Calculated properties

uranium trisilicide (USi3) in Pm-3m was studied in revPBE, where its spin moment of U equals 0.00 μB.
In experiments on LiAlO2 (P41212), a = 5.169, c = 6.267 Å (γ). Within LDA, LiAlO2 in P41212 is found to have a lattice constant a of 5.102 Å and a lattice constant c of 6.168 Å.
Measurements on LuB2 (P6/mmm) find a volume of 11.26 Å³/atom (diffraction). Within BEEF-vdW, AlB2-type lutetium diboride is found to have a volume of 11 Å³/atom.
In experiments on CaF2 (Fm-3m), the highest zone-centre phonon is 323 cm⁻¹ (fluorite, single crystal, 300 K, Raman spectroscopy). Within BEEF-vdW, cubic calcium fluoride (remark: without LO-TO splitting) is found to have a top optical phonon of 298 cm-1.